Simulation summary

- NaAcPo2 (R-3m): optPBE-vdW electron effective mass 0.45 electron masses
- Ge7Se3SnTe5 (Pm), S substituting for Te (site 2 of 5), 1 in every 10 substituted: r2SCAN+rVV10 (remark: doubtful: it includes the strain energy of another functional's geometry) substitution energy -0.41 eV
- copper indium disulfide (Pna2_1): PET-OMat-S (machine-learned potential) bulk modulus 64 GPa; vs experimental value: CuInS2 (I-42d): bulk modulus = 75 GPa
- Ca3AsClBr2 (P4/mmm), Sb substituting for As, 1 in 4: DFT (LDA) computed widest gap near the Fermi level 1.469 eV, computed gap between filled and empty levels 1.469 eV
- HgZnSSe (Pm), (010) surface, 18.1 Å film: hybrid DFT (HSE06) mean distance to the nearest neighbour 2.418 Å, distance between the film's outermost nuclei 16.57 Å, shortest distance between two atoms 2.273 Å
- Hg3La2Pd4Zn (C222): r2SCAN+SOC density of states within about 0.4 eV of the Fermi level 0.499 states/eV per atom
- CoCrP2 (P21/m), Fe substituting for Co, 12.5% Fe: MS-PBEl density of states within about 0.4 eV of the Fermi level 0.643 states/eV per atom
- Hf2CrIn (P4/mmm), Sn substituting for In, 1 in 8: hybrid DFT (HSE06) density of states within about 0.4 eV of the Fermi level 0.397 states/eV per atom
- C2Ga2TaTi3 (P3m1), (11-20) surface, 7.6 Å slab: MS-B86bl (remark: doubtful: it includes the strain energy of another functional's geometry) surface energy 2.56 J/m²
- EuAl2Ge2 (P-3m1), (11-20) surface, 8.4 Å film: hybrid DFT (HSE06) (remark: doubtful) electron affinity 3.34 eV
- Sr2Pd3InSn4 (P-4m2), neutral Sn vacancy (site 1 of 3), 30-atom cell, from the pure elements: hybrid DFT (HSE06) (remark: doubtful: it includes the strain energy of another functional's geometry) formation energy 1.75 eV
- Ga5InSb6 (P-4m2): DFT (r2SCAN) lattice constant a 4.383 Å, lattice constant c 18.64 Å
- V3WZr2 (R-3m), Nb substituting for Zr, Nb doping level: 25%: hybrid DFT (HSE06) density of states within about 0.4 eV of the Fermi level 1.053 states/eV per atom
- CrITe2 (C2/m), two-dimensional crystal, 1 monolayer: r2SCAN+rVV10 (remark: doubtful: it includes the strain energy of another functional's geometry) formation energy -0.40 eV per atom
- MgZn3S3Se (P3m1), (11-20) surface, 5.8 Å film: DFT (PBEsol) surface energy 0.52 J/m²
- Pb3Se4Sn (I4/mmm), (1 0 0) surface, 12.1 Å slab: DFT (r2SCAN) mean distance to the nearest neighbour 2.832 Å, distance between the film's outermost nuclei 9.162 Å, shortest distance between two atoms 2.730 Å